## RuCo(111) surface (space group Pmma)
DFT-r2SCAN results
electron work function: 4.86 eV

## Cu2NiSiO5 (space group C2/m)
r2SCANh results
ΔHf: -1.69 eV per atom

## BaNa2Si4 (space group Ima2)
r2SCAN+rVV10 results
shear modulus μ: 18 GPa
Young's modulus (Y): 44 GPa

## Ta4Sr5O15 (space group P-3c1)
DFT-r2SCAN results
volume: 13.4 Å³/atom

## hydroxylborite (Mg3BO6H3)
DFT-HSE06 results
calculated band gap: 5.35 eV

## MoTaTi (space group C2/m)
DFT-r2SCAN results
B0: 190 GPa

## CuCrO4 (space group Cmcm), (011) surface
r2SCAN+U+rVV10 results
surface energy per unit area: 0.63 J/m^2

## ZnSnSbP (space group Cc)
DFT-HSE06 results
calculated Eg^dir: 0.88 eV
crystallographic density Dx: 5.21 g/cc
formation energy with respect to competing phases: 28 meV per atom

## CdAg2GeTeS3(010) surface (space group Cm)
DFT-r2SCAN results
r2SCAN molecular adsorption energy of H2: -0.07 eV

## Zr2Ti2Co2Al5 (space group P2/m)
DFT-r2SCAN results
calculated band gap: 0.00 eV

## Sn2Ag3Si3P6 (space group I-43m)
r2SCAN+rVV10 results
volume: 19.9 Å³/atom
experiment: volume = 19.60 Å³/atom (diffraction)

## Sn4(CO3)Cl6·H2O(012) surface (space group P21/m)
HSE06, as a correction to r2SCAN+rVV10 results
ionization energy (HSE06): 6.70 eV

## Ga5Sc3O12 (space group Ia-3d)
DFT-HSE06 results
ΔHf: -2.57 eV per atom

## MgLu2S4 (space group Fd-3m)
r2SCAN+rVV10 results
crystallographic density Dx: 5.14 g/cc
formation energy with respect to competing phases: -6 meV per atom
cohesive energy: 5.49 eV per atom

## Mg2IrGe (space group P63/mmc)
DFT-r2SCAN results
B0: 112 GPa

## TmLiTe2(0001) surface (space group P-3m1)
r2SCAN+rVV10 results
surface energy per unit area: 0.46 J/m^2

## Ga4Fe (space group Im-3m), H_i center
DFT-r2SCAN results
H binding energy (one added atom): -0.70 eV
ΔV on adding one H atom: 3.3 Å3
change in the cell's net magnetic moment due to a single hydrogen interstitial: 0.92 μB

## CdZr3O(010) surface (space group Cmcm), slab: large
DFT-r2SCAN results
DFT-r2SCAN adsorption energy of atomic hydrogen: -1.35 eV

## AlNaP2S6 (space group Fdd2)
the study of doping limits (r2SCAN, against HSE06's band edges) results
CBM energy minus n-type Fermi-level pinning energy: 1.28 eV
p-type doping limit relative to the valence band maximum: 0.78 eV

## Cd4Te3S (space group Pmm2)
HSE06 with spin-orbit coupling where it matters, averaged at 300 K, over all directions results
HSE06 mean hole effective mass mh*: 0.41 m_e

## Ca2AuSn (space group P4/mmm)
DFT-r2SCAN results
volume: 25.7 Å³/atom

## AuZr(110) surface (space group P4/mmm)
r2SCAN+rVV10 results
electron work function: 3.86 eV

## Zr5CaBa4O15 (space group P4/mmm)
DFT-r2SCAN results
crystallographic density Dx: 5.82 g/cc
formation energy with respect to competing phases: 40 meV per atom
cohesive energy: 6.81 eV per atom

## Er2CBi (space group P63/mmc)
DFT-r2SCAN results
remark: 4f moments left out
net magnetization: 0.00 μB/atom

## RbHgNO3Br2 (space group P63/mmc)
r2SCAN+rVV10 results
crystallographic density Dx: 4.76 g/cc
formation energy with respect to competing phases: 47 meV per atom
cohesive energy: 3.09 eV per atom

## Ti3Zr12AuPb16O48(101) surface (space group P1)
DFT-r2SCAN results
surface energy per unit area: 0.86 J/m^2

## Rb2TeSe4 (space group C2/m)
DFT-HSE06 results
calculated Eg^dir: 1.79 eV
calculated band gap with SOC: 1.63 eV

## 1T-GeTe2 (space group P-3m1), (0001) surface
r2SCAN+rVV10 results
surface energy per unit area: 0.19 J/m^2

## ScTi2N3 (space group P-3m1)
DFT-r2SCAN results
crystallographic density Dx: 5.05 g/cc
formation energy with respect to competing phases: 0 meV per atom
cohesive energy: 6.65 eV per atom
total density of states (TDOS) at EF: 0.32 per eV per atom

## Cu7LiSb8F48 (space group Fm-3m)
DFT-r2SCAN results
remark: the magnetic order is undecided
net magnetization: 0.00 μB/atom

## Ga2GeTe4 (space group I-4)
DFT-HSE06 results
p-type Fermi surface complexity factor calculated with the HSE06 hybrid functional: 5.3
mh* in the lightest direction (HSE06): 0.41 m_e
largest principal hole effective mass (HSE06): 3.03 m_e
smallest HSE06-calculated vertical energy distance from the hole band to the next band near the VB edge: 1.25 eV
assured p-type complexity factor at the HSE06 level: 5.3
assured HSE06 hole DOS effective mass: 1.76 m_e

## Sr2Mg2Zn15 (space group R-3m)
DFT-r2SCAN results
net magnetization: 0.00 μB/atom